Computed values

* 2H-SnS2, sheet, 4 layers: r2SCAN+rVV10 CBM depth below vacuum 5.22 eV [measured: SnS2 (P-3m1): electron affinity = 4.24 eV]
* Li2ZnGeO4 (C2/m): PBE+D3 electron band mass 0.40 m_e
* Zr2TiN3 (P-3m1), Ta dopant on a Zr site, 1 in 8: PBE+rVV10L D(E) averaged from about 0.4 eV below to about 0.4 eV above EF 0.351 states/eV per atom
* SrZn2As2 (P-3m1), Te dopant on an As site, 1 in 12: LDA (remark: doubtful: it includes the strain energy of another functional's geometry) energy of substitution 0.57 eV
* NbH, (001) film, about 8 Å thick, with Br for the outermost H: PBEsol calculated bandgap energy 0.00 eV
* rock-salt PbSe (Fm-3m), Au dopant on a Pb site, 1 in 16: r2SCAN (remark: doubtful: the moment doesn't fit the electron count, so bands are partly filled on this k-mesh) M_tot per cell 0.524 μ_B, largest local magnetic moment (spin contribution) 0.089 μ_B
* β-K2Hg3Ge2S8: PBEsol unit-cell edge length a 9.643 Å, unit cell dimension b 8.315 Å, lattice parameter c 9.652 Å, conventional-cell β 94.33 deg [measured: a = 9.595, b = 8.361, c = 9.664 Å (single crystal, 293 K, single-crystal X-ray diffraction, on the paper's own axes)]
* BiSbTe3, sheet: PBE CBM depth below vacuum 4.42 eV
* PtPdGeSi (Pmc21), (010) surface plane, 12.3 Å film: r2SCAN work function 4.73 eV
* 3R-TaSe2 (R3m): LDA D(E) averaged from about 0.2 eV below to about 0.2 eV above EF 0.765 states/eV per atom, mean Fermi speed 2.803 10⁵ m/s
* Al2Se3 (R3), Sb dopant on a Se site (site 2 of 4), 1 in 24: PBEsol M_tot per cell 0.994 μ_B, largest local magnetic moment (spin contribution) 0.072 μ_B
* ThCr2Si2-type LaIr2Si2, (100) surface plane, 4.1 Å film: PBEsol (remark: doubtful: it includes the strain energy of another functional's geometry) surface formation energy 2.00 J/m^2